Within r2SCAN+U, quadruple perovskite LaMn7O12 [C2/m, #12] is found to have a net spin moment of 1.40 μB/atom. Measurements on it find a net moment of 0.2 μB/atom (a remanent moment, at a low temperature, by magnetisation measurements, on a polycrystal).